- GaHg2CuTe3S (Cm): PBEsol formation energy per atom -0.21 eV/atom
- Nb2CSb MAX phase (P63/mmc): r²SCAN formation energy per atom -0.50 eV/atom
- Ni3In (P63/mmc): r²SCAN formation energy per atom -0.06 eV/atom [lab value: formation enthalpy -46.93 kJ/mol (298.15 K, experimental value quoted from Schmid)]
- AuTa4C2As (P-6m2): SCAN formation energy per atom -0.56 eV/atom
- In6ScY (P4/mmm): MACE-MPA-0 (machine-learned potential) formation energy per atom -0.31 eV/atom
- Ge2Sn3 (R3m): PET-MAD-S 1.6 (machine-learned potential) formation energy per atom 0.04 eV/atom
- TiHfSe2Te2 (P-3m1): LDA formation energy per atom -0.95 eV/atom
- CuHfP (P-6m2): HSE06 formation energy per atom -0.80 eV/atom
- Sn2OH2 (C2/m): vdW-DF formation energy per atom -0.35 eV/atom
- FeGa2AsS3 (Cm): SevenNet-0 (machine-learned potential) (remark: not the ground state) formation energy per atom -0.37 eV/atom
- InZrLiCa (F-43m): BEEF-vdW formation energy per atom 0.00 eV/atom
- Cd4SnGeO8 (C2/m): r²SCAN formation energy per atom -1.49 eV/atom
- CrMo2S2Se4 (P3m1): optB88-vdW (remark: not the ground state; doubtful) formation energy per atom -0.68 eV/atom
- LaSF (lanthanum fluorosulfide) (R-3m): SevenNet-0 (machine-learned potential) formation energy per atom -3.05 eV/atom
- BiLaRb2S4 (P2/m): LDA formation energy per atom -1.44 eV/atom
- CsNaI2 (P4/nmm): r²SCAN+D4 formation energy per atom -1.75 eV/atom
- Sn2NiCo2 (R3m): r²SCAN formation energy per atom 0.33 eV/atom
- In2La3 (I4/mmm): LDA formation energy per atom -0.41 eV/atom
- ZnCs2Cl2Br2 (I4/mmm): WC formation energy per atom -1.75 eV/atom
- Mg2SiGeSb4 (I-4): HSE06 formation energy per atom -0.12 eV/atom
- GaPt2Zr2Sb (I-42d): TM (remark: doubtful: it includes the strain energy of another functional's geometry) formation energy per atom -0.96 eV/atom
- Sn2Ge2Te7Se (P1): HSE06 (remark: doubtful: it includes the strain energy of another functional's geometry) formation energy per atom -0.09 eV/atom
- WTa3CN3 (Pm): LDA formation energy per atom -1.18 eV/atom
- YScNi4Ga2 (P-6m2): AM05 formation energy per atom -0.57 eV/atom